Computed values

rhombohedral AlSc5YN7 (R3m), -3% axial strain in the [1-100] direction
functional: DFT-HSE06
theoretical minimum direct band gap: 1.856 eV
ΔE vs. the undeformed cell: 12.31 meV/atom
σ (uniaxial, tension positive): -11.83 GPa

tetragonal GaZnBa (P4/nmm)
functional: optB88-vdW
remark: doubtful: it includes the strain energy of another functional's geometry
ΔH_f: -0.4 eV per atom

kappa-Co3AlC (Pm-3m)
functional: DFT-PBEsol
cell volume per atom: 10 Å³/atom

orthorhombic Sn2OFI (Cmme)
functional: SevenNet-l3i5+D3(BJ) (machine-learned potential)
incompressibility: 35 GPa

cubic Zn3CaO4 (P-43m)
functional: r2SCANh
theoretical minimum direct band gap: 2.796 eV

orthorhombic Hf4SrBa3O12 (Amm2)
functional: vdW-DF3-opt1
theoretical band-gap energy: 3.8 eV

tetragonal PtNiMo2Ti8 (I4/mmm)
functional: HSE03
cell volume per atom: 16 Å³/atom

trigonal MoW5N6 (P3m1)
functional: PET-OMat-S (machine-learned potential)
c44: 55.09 GPa
VRH Poisson's ratio: 0.372
polycrystalline longitudinal sound velocity: 5.600 km/s
aggregate shear-wave velocity V_S: 2.529 km/s
Debye temperature Θ_D from the average sound velocity: 371.7 K

trigonal Mo3ZrS5Te3 (P3m1)
functional: HSE06+D3(BJ)
theoretical band-gap energy: 0.0 eV

L12 SnPd3, -0.75% (111) biaxial strain
functional: r2SCAN+SOC
theoretical band-gap energy: 0.0 eV

trigonal SnGe2 (P-3m1)
functional: DFT-PBEsol
remark: without LO-TO splitting
highest-frequency Γ mode without LO–TO splitting: 262 cm^-1

Pd5PtCu2 (I4/mmm)
functional: DFT-HSE06
electronic density of states near the Fermi level (within about 0.4 eV): 0.867 states/eV per atom
maximum phonon frequency at Γ (simulation cell): 227.1 cm^-1
ΔE_mix vs. P4/mmm Pt3Cu and P4/mmm Pd3Cu: 4.842 meV/atom

rhombohedral Al2CaP2 (R-3m), cell parameters taken from CaAl2As2
functional: DFT-HSE06
theoretical band-gap energy: 0.9 eV

orthorhombic PtSi2 (Pnnm)
functional: DFT-r2SCAN
theoretical density: 8.703 g/cm^3
average distance from each atom to its closest neighbor: 2.392 angstrom
unit-cell parameter a: 5.623 angstrom
b lattice parameter: 6.049 angstrom
c: 2.819 angstrom
average distance from Si to its 4 nearest neighbors: 2.442 angstrom

hexagonal Nb2TaC (P63/mmc)
functional: optB88-vdW
electronic density of states near the Fermi level (within about 0.2 eV): 0.952 states/eV per atom

monoclinic Zn2BeHgS2Se2 (P2), [001]–[010] shear strain: +1.5%
functional: GW (G0W0@HSE06)
theoretical minimum direct band gap: 2.436 eV

tetragonal Zn3YCa2 (P4/mmm)
functional: PET-MAD-S 1.6 (machine-learned potential)
minimum optical phonon frequency ω_min at the Γ point (imaginary modes negative): 72.98 cm^-1

tetragonal Au3V (P4/nmm)
functional: r2SCAN+SOC
electronic density of states near the Fermi level (within about 0.2 eV): 0.715 states/eV per atom

cubic AlCsH4 (F-43m)
functional: DFT (LDA)
static dielectric constant: 5

β-MoGe2 (I4/mmm), +1.6% axial strain in the [001] direction
functional: HSEsol
minimum optical phonon frequency ω_min at the Γ point (imaginary modes negative): 197.7 cm^-1

monoclinic Ta2CaO6 (C2/m)
functional: DFT-r2SCAN
cell volume per atom: 14 Å³/atom
experiment: Ta2CaO6 (Pnma): volume = 12.41 Å³/atom (diffraction)

cubic HfSiO4 (F-43m)
functional: DFT-r2SCAN
remark: without LO-TO splitting
highest-frequency Γ mode without LO–TO splitting: 1095 cm^-1
experiment: HfSiO4 (I41/amd): highest zone-centre phonon = 1018 cm⁻¹ (Raman spectroscopy)

tetragonal AgLiB2Se4 (I-4)
functional: vdW-DF3-opt1
cell volume per atom: 18 Å³/atom

orthorhombic Mg2SiO4 (Cmc21)
functional: DFT-HSE06
theoretical minimum direct band gap: 6.794 eV
experiment: Mg2SiO4 (Pnma): optical gap = 8.4 eV (optical absorption and reflectivity)